First-principles data

With DFT (LDA), we obtain for WLuAs$_{3}$ (R$\bar{3}$c, no. 167) (remark: doubtful: it includes the strain energy of another functional's geometry) an energy of formation of -0.2 eV per atom.
Calculations on CaI$_{2}$ (Pnnm, no. 58) (uniaxially strained by +1.6% along [010]) with GW (G0W0 from PBE) yield a calculated smallest direct gap of 5.474 eV.
With AM05, we obtain for Al$_{2}$GaB$_{3}$N$_{6}$ (P3m1, no. 156) (+1.5% shear, axes [11$\bar{2}$0] and [1$\bar{1}$00]) a mean electron mass of 0.57 electron masses.
With DFT-PBEsol, we obtain for gamma-P$_{3}$N$_{5}$ (Imm2, no. 44) (uniaxially strained by -2.4% along [001]) a volume of 9 Å³ per atom. When unstrained P3N5 (Imm2) is measured, the volume is 9.25 Å³/atom (diffraction).
Calculations on Sn$_{2}$CO$_{2}$ (I$\bar{4}$m2, no. 119) with PBE+D3(BJ) yield a volume of 14 Å³ per atom.
With GFN1-xTB (tight binding), we obtain for GaAl$_{3}$P$_{4}$ (Cm, no. 8) (uniaxially strained by +3.6% along [010]) an energy relative to the unstrained cell of 8.128 meV/atom and a uniaxial stress, positive in tension of 3.249 GPa.
Calculations on Zr$_{2}$N$_{2}$O (I4/mmm, no. 139) with DFT-r2SCAN (remark: without LO-TO splitting) yield a top optical phonon of 760 cm⁻¹.
Calculations on AlSc$_{2}$N$_{3}$ (Immm, no. 71) ((001) plane strained biaxially by +3%, remaining dimensions unchanged) with DFT (LDA) (remark: doubtful) yield a mean electron mass of 0.31 electron masses.
Calculations on CuNaO (I4/mmm, no. 139) with DFT-PBE yield a lattice constant a of 8.889 Å, a lattice constant c of 4.753 Å, a density of 3.626 g/cm³, a mean distance to the nearest neighbour of 2.029 Å, a shortest distance from Na to its first shell of neighbours of 2.393 Å and a longest distance from Na to its first shell of neighbours of 2.403 Å. As measured, it has a = 8.87, c = 4.67 Å (diffraction).
Calculations on VTiSi$_{4}$ (F222, no. 22) with MACE-MPA-0 (machine-learned potential) yield a volume of 13 Å³ per atom.
Calculations on an ultrathin sheet of Bi$_{2}$Sb$_{2}$SeS$_{3}$Te$_{2}$ with DFT-PBEsol (remark: without LO-TO splitting) yield a top optical phonon of 243 cm⁻¹.
Calculations on Al$_{2}$TeSe (P$\bar{6}$m2, no. 187) with r2SCAN+D3(BJ) yield a mean electron mass of 0.56 electron masses.
With DFT-PBE, we obtain for an ultrathin sheet of Sn$_{2}$ZrSTe$_{4}$Se an energy of formation of -0.4 eV per atom.
With DFT-r2SCAN, we obtain for NiKPS$_{4}$ (P4$_{2}$/mnm, no. 136) ((001) plane strained biaxially by +3%) a mean electron mass of 1.26 electron masses.
Calculations on Au$_{2}$Sc (I4/mmm, no. 139) with DFT-r2SCAN (remark: without LO-TO splitting) yield a top optical phonon of 213 cm⁻¹.
Calculations on cubic Rb$_{2}$Se (pressurized to 4 GPa) with SCAN yield a volume of 36 Å³ per atom. As measured, Rb2Se (Fm-3m) at ambient pressure has a volume of 42.97 Å³/atom (diffraction).